Q: What does rev-vdW-DF2 give for MnTe2 (space group Cmce, orthorhombic)?
A: The average volume per atom is 26 A^3/atom.
Experiment gives MnTe2 (Pa-3) a volume of 27.89 Å³/atom (diffraction).

Q: What does PET-OMAD-S (machine-learned potential) give for BaSrPt2Si2 (space group P-6m2, hexagonal)?
A: The frequency of the lowest Γ-point optical mode (negative values denote imaginary frequencies) is 15.19 cm-1.